Computed values

Crystal, Space group, experiment, Theory, Remark, net spin moment [Bohr magnetons per atom]
C₄₄H₂₈LiN₄, P1̄, -, r2SCAN+rVV10, -, 0.00
Ca₆TeS₄, Cmcm, -, r2SCAN+rVV10, -, 0.00
delafossite CuFeO₂, R3̄m, "saturation moment per atom = 1.25 μB (delafossite, rhombohedral, powder, in a saturating field, 8 K, pulsed-field magnetization)", HSE06+D3, in its own antiferromagnetic order, 0.00
Sr₃N, P6₃/mcm, -, r2SCAN+rVV10, -, 0.00
Ba₂NiRuSi₂, P4̄m2, -, r2SCAN+rVV10, -, 0.00
Y₅ScAl₃, P6̄2m, -, DFT (r2SCAN), -, 0.28
K₂CuZnF₆, P4/mbm, -, r2SCAN+U, -, 0.10
Mn₆AlGe, P4/mmm, -, DFT (r2SCAN), -, 0.39
NH₄CoCl₃, P1, -, r2SCAN+U+rVV10, -, 0.00
Cs₃U₂S₇, C2/m, -, r2SCAN+rVV10, -, 0.08
BiCu₂NpO₂S₂, P4mm, -, DFT (r2SCAN), -, 0.50
Ca₃Pt₆Si₂, Im3̄m, -, DFT (r2SCAN), -, 0.00